Calculated properties

Ga4SnSb2Se (211) surface (No. 121) by r²SCAN+rVV10 => surface energy γ 0.7 J m-2
Hf3ZrO (No. 8) by DFT-r2SCAN => bulk modulus B_0 139 GPa
SrAlIO6 (No. 149) by DFT-r2SCAN => bulk modulus B_0 108 GPa
Ti2VO4 (No. 9) by DFT-HSE06 => theoretical bandgap energy 1.5 eV
Hf3Pt4Sb4 (No. 215) by DFT-r2SCAN => magnetic moment 0.0 μ_B/atom
HfMoN2 (No. 123) by DFT-r2SCAN => volume 11 Å³/atom
Gd2S3-type Sc2O3 (Pnma) by DFT-r2SCAN => G-modulus 81.7 GPa, elastic modulus 213 GPa [measured: Sc2O3 (cubic, Ia-3): shear modulus 90 GPa (293 K), Young's modulus 220 GPa (293 K)]
Zr3ZnN (Cmcm), (010) surface by DFT-r2SCAN => work function Φ 3.9 eV
Y12Co6Te (No. 204) by DFT-r2SCAN => G-modulus 27 GPa, elastic modulus 68 GPa
MnNi7 (No. 225), j: 0.2, double counting: fixed, bands: pbesol, kelvin: 600 by PBEsol+DMFT at 600 K with J = 0.2 eV and a fixed double counting, paramagnetic => energy gap from paramagnetic DMFT 0.0 eV, mass renormalisation factor within DMFT 1.81, DMFT Sommerfeld coefficient C_el/T per formula unit 93.8 mJ/(mol K²), largest dynamically screened local magnetic moment along a single axis in the paramagnetic phase (DMFT) 0.78 μ_B, largest equal-time local moment ⟨m_z²⟩^(1/2) from dynamical mean-field theory (DMFT) 1.85 μ_B
orthorhombic BaF2 (Pnma) by DFT-r2SCAN => ρ 5.43 g/cc, E_compound − E_competing phases 20 meV per atom, cohesive energy (E_coh) 5.43 eV atom⁻¹ [measured: density 5.409 g/cm³ (orthorhombic); BaF2 (Fm-3m): cohesive energy 366.7 kcal/mol]
RbNaZn3O4 (No. 8) by DFT-r2SCAN => bulk modulus B_0 90 GPa
KSrP (No. 62) by DFT-r2SCAN => magnetic moment 0.0 μ_B/atom
CuGa2AsS2 (116) surface (No. 119) by r²SCAN+rVV10 => surface energy γ 0.7 J m-2
potassium calcium fluorocarbonate (No. 187) by DFT-r2SCAN => bulk modulus B_0 60 GPa
ZnVO3 (C2/c) by spin-polarised G₀W₀@HSE06 (with r²SCAN+U's spin-orbit coupling added) => exchange splitting of the conduction band minimum from G0W0 on top of HSE06 including spin-orbit coupling 0.50 eV, HSE06+G0W0 band gap with spin-orbit coupling 2.12 eV, E(lowest empty d) − E_CBM (G₀W₀/HSE06 + SOC) 0.00 eV
CaZrGeO5 (No. 2) by G0W0 with spin-orbit coupling => theoretical bandgap energy 6.5 eV
pyrite-type magnesium dioxide by AFQMC on cohesion (with the RPA's size correction) => AFQMC atomization energy per atom 4.28 eV atom⁻¹, correlation fraction of the cohesive energy (E_coh^corr/E_coh) 45 % [measured: cohesive energy 303.6 kcal/mol (single crystal, atomization enthalpy at 298.15 K)]
MgCdGe2P4 (No. 82) by DFT-HSE06 => theoretical bandgap energy 2.2 eV
MnAl3 (P-1) by DFT-r2SCAN => formation enthalpy -0.1 eV atom⁻¹ [measured: MnAl3 (phase not stated): formation enthalpy -15.3 kcal/mol (298 K)]
Al2GeTe (I-42d) by DFT-r2SCAN => average sound velocity v_m 3.18 km/s, fastest elastic wave speed in any crystal direction 5.31 km/s, speed of the slowest acoustic mode in its slowest direction 2.37 km/s, characteristic acoustic impedance of the polycrystalline material 19.8 MRayl, Cahill's glass limit of the phonon thermal conductivity at room temperature 0.62 W m⁻¹ K⁻¹
AgAlGeSe4 (No. 82) by G₀W₀@r²SCAN, before the exciton => theoretical G0W0 band gap without excitonic effects 2.62 eV
Mn2CoGe (No. 44) by DFT-r2SCAN => r²SCAN-calculated μ_0M_s 0.00 T
LiAsTeO6 (P312) by DFT-r2SCAN => ρ 5.04 g/cc, E_compound − E_competing phases -5 meV per atom, cohesive energy (E_coh) 4.01 eV atom⁻¹
K3AlF6 (Fm-3m) by DFT-r2SCAN => magnetic moment 0.0 μ_B/atom
Ti4NbC4 (I4/m) by DFT-r2SCAN => G-modulus 159 GPa, elastic modulus 385 GPa
Ti3CN2 (Immm) by derived from a Pourbaix diagram (r²SCAN, with tabulated energies of ions and oxides) => maximum Pourbaix decomposition energy per N atom at pH 1 from −0.5 to 0 V 4.029 eV
TiV2 (I4/mmm) by DFT-r2SCAN => ρ 5.38 g/cc, E_compound − E_competing phases -17 meV per atom, cohesive energy (E_coh) 4.69 eV atom⁻¹, density of states at the Fermi level 1.02 per eV per atom
Ta3GaC2 (No. 194) by DFT-r2SCAN => ρ 13.44 g/cc, E_compound − E_competing phases -7 meV per atom, cohesive energy (E_coh) 7.63 eV atom⁻¹, density of states at the Fermi level 0.08 per eV per atom
Ti5CuSb3 (No. 193) by DFT-r2SCAN => G-modulus 77 GPa, elastic modulus 192 GPa
BiGeSe (No. 12) by r²SCAN+rVV10 => formation enthalpy -0.1 eV atom⁻¹
tetragonal Heusler Rh2FeSn by OFR2 => ρ 10.73 g/cc, density of states at the Fermi level 0.34 per eV per atom